Computed values

1. MnFeSe2 (P-4m2): DFT-PBE (remark: doubtful: it includes the strain energy of another functional's geometry) enthalpy of formation -0.28 eV/atom
2. Na2Be2O3 (P2_1/c), +3.38% [001]/[010] shear strain: DFT-PBEsol calculated smallest valence-to-conduction band gap at the same k-point 4.328 eV
3. SrSeO3 (P21/m): DFT-PBEsol cell length a 4.414 angstrom, lattice constant b 5.474 angstrom, unit cell dimension c 6.522 angstrom, crystal density 4.737 g/cm^3, average nearest-neighbor distance ⟨dNN⟩ 1.889 angstrom, angle β between the conventional lattice vectors a and c 107.3 deg; vs experimental value: a = 6.57, b = 5.475, c = 4.455 Å (295 K, combined X-ray and neutron powder diffraction, on the paper's own axes)
4. BiSc2GaN4 (C2/m): DFT-PBEsol hole effective mass mh* harmonically averaged over directions 0.483 m₀
5. LiNbS3 (R3c): PET-OMAD-S (machine-learned potential) V/N 18.8 Å^3/atom
6. La2RuAlO6 (R-3), -1% [0001] uniaxial strain: DFT-PBEsol cell length a 5.551 angstrom, unit cell dimension c 12.88 angstrom, crystal density 7.272 g/cm^3, average nearest-neighbor distance ⟨dNN⟩ 2.012 angstrom, d_min(O–first shell) 1.894 angstrom, largest O–ligand distance in the first coordination shell 2.032 angstrom
7. CdSnO2 (P4mm): DFT-r2SCAN calculated band gap Eg 0.70 eV
8. KGeAsCl2 (P-6m2): PET-OMat-S (machine-learned potential) compression modulus 20 GPa
9. AuSi2N3 (Cmc2_1), (100) biaxial strain, ε = +2.4%: DFT (LDA) calculated band gap Eg 1.74 eV
10. CoZnTe2 (P-4m2), (001) biaxial strain, ε = +3%: DFT-r2SCAN calculated band gap Eg 0.97 eV
11. AgInAsCl (P3m1), +1% biaxial strain in the (0001) plane: PET-MAD-S 1.6 (machine-learned potential) V/N 28.3 Å^3/atom
12. double perovskite Ba2ZnMoO6: DFT-PBEsol (remark: doubtful) hole effective mass mh* harmonically averaged over directions 0.829 m₀
13. ordered Mo0.5W0.5SSe (P-6m2): rev-vdW-DF2 V/N 19.4 Å^3/atom
14. simple cubic Ge (Pm-3m): DFT-PBEsol DOS within ~0.4 eV of EF 0.458 states/eV per atom
15. ordered W0.5Mo0.5Te2 (P-6m2), (0001) biaxial strain, ε = +1.5%: GW (G₀W₀@LDA) calculated band gap Eg 0.95 eV
16. Eu2NiSi12 (P4/nbm): PBE+U calculated Eg sampled on the k-grid (possibly larger than the full-zone gap, set to 0 when less than 0.1 eV) 0.00 eV